formula	symmetry	system	method	remark	ω_max(Γ) [1/cm]	experimental value
trigonal Mo2S3Se	P3m1	+1.2% shear strain between [11-20] and [0001]	GFN1-xTB (tight binding)	doubtful: it relaxed to a cell whose proportions differ from the given one's by over 8%; without LO-TO splitting	398	-
monoclinic Ni2Pt2GeSi3	Pm	-	SevenNet-0 (machine-learned potential)	without LO-TO splitting	358	-
greenockite (CdS)	-	-2.4% biaxial strain in the (0001) plane, other dimensions held	PBE	without LO-TO splitting	301	CdS (F-43m): highest zone-centre phonon 246 cm⁻¹ (film, 4.1 nm, 100 K, in situ resonant Raman)
trigonal NiZnSn2	P-3m1	-1% biaxial strain in the (0001) plane	SevenNet-l3i5 (machine-learned potential)	without LO-TO splitting	206	-
In3AsSb2	Imm2	+2.25% biaxial strain in the (001) plane, other dimensions held	PBEsol	without LO-TO splitting	194	-
trigonal MgZnPI	P3m1	-0.8% biaxial strain in the (0001) plane	AM05	without LO-TO splitting	416	-
tetragonal Pb2HfSnO6	I4/m	-	MACE-MPA-0 (machine-learned potential)	without LO-TO splitting	722	-
trigonal Al4Se3S	P3m1	-	PBE+D3(BJ)	without LO-TO splitting	471	-
rutile RuO2	-	+1% uniaxial strain along [001]	PBEsol	without LO-TO splitting	718	unstrained RuO2 (rutile, P42/mnm): highest zone-centre phonon 716 cm⁻¹ (single crystal, B2g, highest of Raman-active modes only, Raman scattering)
cubic AlRuO3	Pm-3m	-	PBE	not the ground state; without LO-TO splitting	754	-
tetragonal HfZrSe4	I-4m2	-	PBEsol	without LO-TO splitting	205	-
ε-FeSi	P213	+2.4% uniaxial strain along [001]	CHGNet 0.3.0 (machine-learned potential)	without LO-TO splitting	257	unstrained FeSi (cubic, P213): highest zone-centre phonon 466 cm⁻¹ (single crystal, 20 K, infrared reflectivity with Kramers-Kronig analysis)